Calculated properties

r2SCAN+rVV10 run on CdInPS in Pmn21 finished: volume = 25.2 Å³/atom
r2SCAN+rVV10 run on Pt2InSe3 in P-3m1 finished: volume = 21.1 Å³/atom
r²SCAN run on MgTa2O6 in P42/mnm, no spin finished: volume = 11.4 Å³/atom; vs expt.: MgTa2O6 (P42/mnm): volume = 11.38 Å³/atom (diffraction)
r²SCAN run on zinc blende tin carbide in F-43m finished: volume = 16.1 Å³/atom
r²SCAN run on NdZnAsO in R-3m finished: volume = 18.8 Å³/atom
r²SCAN run on Pm6CuS5 in C2/m finished: volume = 23.5 Å³/atom
r2SCAN+rVV10 run on alpha-FASnI3 in Amm2 finished: volume = 20.6 Å³/atom; vs expt.: volume = 21.13 Å³/atom (340 K, diffraction)
r²SCAN run on Ba2YFeO5 in P21/c finished: volume = 16.6 Å³/atom
r2SCAN+U run on AgFe(SeO3)2 in Pna21 finished: volume = 14.1 Å³/atom; vs expt.: volume = 13.95 Å³/atom (diffraction)
r2SCAN+rVV10 run on LiGe2Te3 in Pnma finished: volume = 26.7 Å³/atom
r²SCAN run on TlTi4S8 in R-3m finished: volume = 24.4 Å³/atom
r²SCAN run on GdCuS2 in P21/c finished: volume = 18.9 Å³/atom; vs expt.: volume = 18.79 Å³/atom (diffraction)
r2SCAN+rVV10 run on PbSn2Te3 in P-3m1 finished: volume = 32.5 Å³/atom
r2SCAN+rVV10 run on LaRuGa3 in Pm-3m finished: volume = 18.8 Å³/atom
r²SCAN run on Rh2CdSn in Fm-3m finished: volume = 16.3 Å³/atom
r²SCAN run on PbBiO(PO4) in P-1 finished: volume = 15.3 Å³/atom